First-principles data

Compound	Space group	System	Theory	Remark	Result	measured
L10-ordered MnGa	-	-	PBEsol	-	magnetic moment 1.21 μB/atom	-
Ge1 Ni1 Pt1 Si1	Pmc2$_{1}$	uniaxial strain ∥ [001]: +3%	PBE	-	density of electronic states g(E) within roughly 0.2 eV on either side of the Fermi level 0.263 states/eV per atom; energy difference ΔE with respect to the unstrained lattice 5.650 meV/atom; uniaxial tensile stress (negative in compression) 3.702 GPa	-
wurtz-stannite AgCd$_{2}$GaS$_{4}$	-	-	PBEsol	-	unit cell dimension a 8.078 Å; b-axis lattice constant 6.893 Å; c-axis length 6.584 Å; calculated density 4.807 g/cm^3; average nearest-neighbor distance 2.379 Å	a = 8.139, b = 6.939, c = 6.601 Å (on the paper's own axes), density 4.726 g/cm³ (orthorhombic, X-ray density)
germanium monosulfide (GeS)	-	two-dimensional (2D) nanosheet, at the lattice parameters of GeSe	PBEsol	-	electron effective mass 0.28 m_0	-
δ′-dititanium nitride	-	+1% (001) biaxial strain	PBEsol	-	calculated band gap E$_{g}$ 0.00 eV	-
Ca1 F4 Hg1	Cmmm	-	SevenNet-l3i5 (machine-learned potential)	without LO-TO splitting	top zone-centre optical mode 408 cm-1	-
Co2 O3 Sr1	Cmmm	-1.6% (010) biaxial strain	CHGNet 0.3.0 (machine-learned potential)	doubtful: it relaxed to a cell whose proportions differ from the given one's by over 8%	energy difference ΔE with respect to the unstrained lattice 1.256 meV/atom; avg. in-plane stress (+ = tension) -0.885 GPa	-
Ba2 O6 Sn1 Ti1	P4/mmm	-1% (110) biaxial strain	r2SCAN	doubtful	orientationally averaged effective hole mass (harmonic average) 1.168 m_0	-